manganese cobalt antimonide (MnCoSb$_{2}$) in P-3m1 | PBE | formation energy per atom -0.1 eV/atom
intermetallic YFe$_{2}$Co$_{3}$ in P6/mmm | r²SCAN | volume per atom 14 Å^3/atom
thallium copper bromide (TlCu$_{2}$Br$_{3}$) in Cmcm | r²SCAN | volume per atom 27 Å^3/atom
mercury gallium selenide (Hg$_{3}$Ga$_{4}$Se$_{9}$) in C2 | r2SCAN+rVV10 | volume per atom 26 Å^3/atom
BiMnO3 in Pnma | PBE | calculated energy band gap 0.8 eV; vs experimental value: BiMnO3 (monoclinic distorted perovskite, C2/c): band gap = 0.9 eV (powder, soft X-ray emission and absorption)
HgB$_{2}$S$_{4}$ in Ama2 | r2SCAN+rVV10 | net magnetic moment μ 0.0 μB per atom
TiTl$_{3}$OBr$_{5}$ in P1 | r2SCAN+rVV10 | formation energy per atom -1.4 eV/atom
Cd3ZnTe2Se2 in Pc | r²SCAN | net magnetic moment μ 0.0 μB per atom
Cu$_{3}$PS$_{4}$ in I-42m | HSE06 | calculated energy band gap 2.4 eV
europium rhodium boride (Eu$_{2}$Rh$_{5}$B$_{4}$) in Fmmm | r²SCAN | volume per atom 14 Å^3/atom; vs experimental value: volume = 13.91 Å³/atom (diffraction)
δ-V$_{2}$AgO$_{5}$ | r²SCAN | mass density 5.12 g/cm³ | formation energy ΔE$_{cp}$ relative to the most competing phases 5 meV/atom | atomization energy per atom 5.47 eV/atom
barium gallium selenide (BaGa$_{2}$Se$_{4}$) in I422 | DD-r2SCANH with spin-orbit coupling | offset of the lowest direct gap above the band gap computed with DD-r²SCANH 0.41 eV
niobium tungsten boride (Nb$_{2}$WB$_{2}$) in P4/mbm | r²SCAN | net magnetic moment μ 0.0 μB per atom
strontium lead oxide (Sr$_{3}$PbO$_{4}$) in Pm-3m | r²SCAN | net magnetic moment μ 0.0 μB per atom
neodymium yttrium osmium silicide (NdYOs$_{3}$Si$_{3}$) in P4/nmm | r²SCAN | bulk modulus K 115 GPa
intermetallic LiSrBi in P-62m | HSE06 | net magnetic moment μ 0.0 μB per atom
BaAlH5 in Pna21 | G0W0 from r2SCAN | offset of the lowest direct bandgap above the fundamental bandgap in one-shot GW before excitonic corrections 0.16 eV
LaAuSb2 in P4/nmm | PBE | formation energy per atom -0.8 eV/atom
RbICl$_{4}$ in I4/mcm | r2SCAN+rVV10 | formation energy per atom -1.0 eV/atom
La$_{3}$SbSe$_{3}$ in R3c, start: r²SCAN | GW (G0W0 from r2SCAN) | calculated energy band gap 1.2 eV
I in Immm | PBE | mass density 4.11 g/cm³ | formation energy ΔE$_{cp}$ relative to the most competing phases 74 meV/atom | atomization energy per atom 1.24 eV/atom | D(E$_{F}$) 0.65 per eV per atom; vs experimental value: I (Cmce): density = 4.95 g/cm³ (printed as specific gravity), cohesive energy = 1.1073 eV per atom (heat of atomisation)
Sr$_{4}$Ni$_{2}$O$_{11}$P$_{2}$ in R-3m | r²SCAN | volume per atom 13 Å^3/atom
potassium fluoride (K$_{6}$F$_{7}$) in P-1 | r2SCAN+rVV10 | shear modulus 11 GPa | modulus of elasticity 28 GPa
intermetallic HfNiPdZn in P4/nmm | r²SCAN | net magnetic moment μ 0.0 μB per atom